Simulation summary

Formula & Space group & Case & Method & Remark & Ionization potential (IP) [eV] & experimental value \\
\hline
SnPtS4 & C2/m & free-standing 2D crystal, 3-layer stack & PBE & - & 6.14 & - \\
ZnTe & P63mc & (10-10) surface, 8.7 Å film & PBEsol & - & 4.39 & ZnTe (phase not stated): ionisation energy 5.76 eV (photothreshold) \\
zincblende silicon carbide(1 1 0) surface & - & 9.3 Å film with H-terminated surfaces & PBE & - & 5.11 & - \\
ZnSiPAs(11-20) surface & R3m & t_film = 5.8 Å & PBEsol & - & 5.02 & - \\
AlB2P2As & P3m1 & (11-20) surface, 6.7 Å film & PBEsol & - & 5.03 & - \\
InGaPAs & R3m & (11-20) surface, 6.2 Å film & SCAN & - & 5.33 & - \\
ZnO (zinc oxide) & - & thin (110)-oriented layer, around 10 angstroms thick, outermost zinc swapped out for cadmium & revPBE & - & 5.11 & - \\
Bi3Sb3Se3Te5S & - & free-standing 2D crystal & HSE06 & doubtful & 5.37 & - \\
β-LiAsSe2(0 1 0) surface & - & t_film = 5.4 Å & HSE06+D3(BJ) & - & 5.81 & - \\
Cd2ZnS2Se(1 0 0) surface & I-4m2 & t_film = 4.1 Å & HSE06@PBE & - & 6.29 & - \\
K2NiF4-type potassium tetrafluoromanganate(II) & - & (0 0 1)-oriented surface, t_film = 19.7 Å & PBEsol & - & 2.04 & - \\
HfPtSe4 & C2/m & free-standing 2D crystal, layer number N = 1 & LDA & - & 5.52 & - \\
YScN2(1 1 0) surface & P4/mmm & t_film = 7.0 Å & PBE & - & 3.09 & - \\
zincblende cadmium selenide(1 1 0) surface & F-43m & t_film = 8.7 Å & HSE06 & - & 6.31 & CdSe (phase not stated): ionisation energy 6.62 eV (single crystal, (110) face, 1x1 surface) \\
Sn2GeS2Se4 & - & neutral antisite tin on the selenium sublattice (site 3 of 4) in a sheet, supercell size: 27 atoms & PBEsol & - & 4.95 & - \\
Li3LaPSb & P3m1 & (11-20) surface, 8.9 Å film & HSE06 & - & 4.13 & - \\
Al5InSb6(10-10) surface & P31m & t_film = 6.5 Å & r²SCAN & - & 5.28 & - \\
monoclinic InSe & C2/m & sheet, 2 layers & HSE06@PBE & - & 5.77 & - \\
CNH6F & R3m & free-standing 2D crystal, 2-layer stack & PBEsol+D3(BJ) & doubtful & 7.79 & - \\
AsSbCl3I3 & - & free-standing 2D crystal & PBE0@PBE & doubtful & 7.89 & - \\
SnGe(1 1 0) surface & F-43m & 4.3 Å film with H-terminated surfaces & PBEsol & - & 4.88 & - \\
Mg3SSeTe & P3m1 & (11-20) surface, 4.3 Å film & PBE0@PBE & - & 7.09 & - \\
SnGeSb2Te5 & Cm & (010) surface, 12.4 Å film & LDA & - & 4.77 & - \\
β-gallium selenide & - & free-standing 2D crystal, layer number N = 1 & HSE06+D3(BJ) & - & 6.34 & GaSe (P-6m2): ionisation energy 5.4 eV (ultraviolet photoemission in ultrahigh vacuum) \\
wurtzite BeO & P63mc & (10-10) surface, 9.3 Å film & PBE & - & 6.82 & - \\
ZrSnS2Se2 & - & free-standing 2D crystal & MS2 & doubtful & 6.20 & - \\
AlAs (aluminum arsenide) & - & thin (10-10)-oriented layer, around 14 angstroms thick, outermost arsenic swapped out for phosphorus & LAK & - & 5.82 & - \\
VF2 (vanadium(II) fluoride) & P42/mnm & (0 0 1)-oriented surface, t_film = 6.6 Å & LDA+U & - & 3.32 & - \\
YSc2InN4 & I-4m2 & (100) surface, 9.3 Å film & LDA & - & 3.81 & - \\
GeSi3 & Pmn21 & (010) surface, 7.8 Å film, hydrogen-capped & HSE06@PBE & - & 5.10 & - \\
GaAl2P3(0 1 0) surface & Imm2 & t_film = 11.6 Å & PW91 & - & 5.61 & - \\
In2AlAs3(11-20) surface & P3m1 & t_film = 8.4 Å & PBE & - & 5.06 & - \\